Computed values

## WVSi2 (space group Pmm2)
GGA-PBE results
volume: 14.2 Å³ per atom

## cubic germanium(II) telluride
rev-vdW-DF2 results
volume: 27.0 Å³ per atom
experimental value: volume 27.27 Å³/atom (diffraction)